formula  space group  case  expt.  method  remark  ω_max(Γ) [1/cm]
RbCN  Pmmn, #59  -  -  PET-OMat-S (machine-learned potential)  without LO-TO splitting  2116
Zn5AgSi  P4/mmm, #123  -  -  DFT-PBEsol  without LO-TO splitting  283
In2Se  P-3m1, #164  ε_biax = -1% in the (11-20) plane  -  DFT-HSE06  without LO-TO splitting  121
α-Bi2SeO5  Aem2  +1.6% biaxial strain in the (100) plane  -  PET-OMat-S+D3(BJ) (machine-learned potential)  without LO-TO splitting  774
AlSe  R-3m, #166  using the AlTe cell parameters  -  r2SCAN+D3(BJ)  without LO-TO splitting  428
Cu2InAlS4  I-42m, #121  -3% axial strain in the [001] direction  -  DFT-r2SCAN  without LO-TO splitting  450
ZrRuNiZn  Pmmm, #47  -  -  optPBE-vdW  without LO-TO splitting  230
Ca3NbSn2O9  P-3m1, #164  -  -  DFT-r2SCAN  without LO-TO splitting  857
TaZnBi  I4/mmm, #139  -  -  DFT-PBEsol  without LO-TO splitting  182
CdSnZn2Te4  C2/m, #12  ε_biax = +3% in the (010) plane  -  DFT-PBEsol  without LO-TO splitting  139
PdCu7  Fm-3m, #225  -  -  DFT-PBEsol  without LO-TO splitting  278
Mg2ScPd3  P4/mmm  -  -  MACE-MPA-0 (machine-learned potential)  without LO-TO splitting  278
Ag2CuAsTe4  I-4  +2% biaxial strain in the (110) plane  -  DFT-PBEsol  without LO-TO splitting  184
LiCu3TiTe4  P-43m  -  -  DFT-r2SCAN  without LO-TO splitting  317
Ag2In2TeSe3  C2, #5  -  -  PET-OMAD-S+D3(BJ) (machine-learned potential)  without LO-TO splitting  212
Ta2W2Cu  C2/m, #12  -  -  PET-MAD-S 1.6 (machine-learned potential)  without LO-TO splitting  186
B2 NiMn  Pm-3m  +3% uniaxial strain along [111]  -  HISS  without LO-TO splitting  262
CrAu4  I4/m, #87  -  -  DFT-r2SCAN  not the ground state; without LO-TO splitting  174
ScYS3  R3c, #161  -  -  DFT-r2SCAN  without LO-TO splitting  343
TiNbGe4  F222, #22  -  -  DFT-PBEsol  without LO-TO splitting  290
CoPt3  Pm-3m  +3% biaxial strain in the (001) plane  -  DFT-r2SCAN  without LO-TO splitting  192
CaPtZn2  P4/mmm  -  -  MACE-MPA-0 (machine-learned potential)  without LO-TO splitting  235
SiSe2  P-3m1, #164  using the SiS2 cell parameters  unstrained SiSe2 (bulk chain structure of edge-sharing tetrahedra, Ibam): highest zone-centre phonon = 515 cm⁻¹ (Raman)  r2SCAN+D3(BJ)  without LO-TO splitting  533
MgPt2Ga  I4/mmm, #139  -  -  PET-OMat-S (machine-learned potential)  without LO-TO splitting  292